Compound & Symmetry & System & Method & Remark & Result & expt. \\
\hline
ScBi (scandium monobismuthide) & P6$_{3}$/mmc, No. 194 & - & r²SCAN & - & density 7.680 g/cm³; mean distance to the nearest neighbour 3.007 Å; lattice constant a 4.259 Å; lattice constant c 13.98 Å; mean distance from Bi to its 6 nearest neighbours 3.017 Å & - \\
scheelite-type barium tungsten oxide & I4$_{1}$/a, No. 88 & - & BLYP+U & doubtful & mean electron effective mass 1.65 electron masses & - \\
Y$_{2}$C$_{3}$N$_{6}$ & C2/m, No. 12 & - & r²SCAN & - & mean distance from Y to its 7 nearest neighbours 2.429 Å & - \\
rutile-type ruthenia & - & - & LDA & - & volume 10.1 Å³ per atom & volume 10.46 Å³/atom (diffraction) \\
3R-moly disulfide & R3m, No. 160 & - & LDA & doubtful: it includes the strain energy of another functional's geometry & formation energy -1.19 eV per atom & MoS2 (P63/mmc): formation enthalpy -276 kJ/mol \\
cubic perovskite potassium zinc trifluoride & - & - & BLYP+D3(BJ) & - & computed band gap 4.24 eV & - \\
CsCl-type IrAl & - & - & SCAN & - & volume 13.1 Å³ per atom & - \\
Ru3AsP & P3m1 & 1 + 1 superlattice & PET-OMAD-S (machine-learned potential) & - & volume 14.3 Å³ per atom & - \\
CsScO$_{2}$ & R$\bar{3}$m, No. 166 & - & SevenNet-0 (machine-learned potential) & - & shear modulus (Hill average) 52.15 GPa; Young's modulus (Hill average) 133.2 GPa; elastic constant C11 204.2 GPa; elastic constant C12 75.26 GPa; elastic constant C13 41.12 GPa; elastic constant C33 181.2 GPa & - \\
inverse Heusler Mn2CoGe & F-43m & - & PBEsol & doubtful & volume 11.3 Å³ per atom & - \\
Hg$_{3}$ZnSe$_{2}$Te$_{2}$ & P3m1, No. 156 & - & PBEsol & - & elastic constant C44 13.11 GPa; highest zone-centre vibration of the computed cell 209.3 cm⁻¹; Poisson's ratio (Hill average) 0.356; longitudinal speed of sound in a polycrystal 3.021 km/s; transverse speed of sound in a polycrystal 1.428 km/s; elastic Debye temperature 153.8 K & - \\
Ba$_{2}$HgSn & P4/mmm, No. 123 & - & WC & - & density of states within about 0.4 eV of the Fermi level 0.586 states/eV per atom & - \\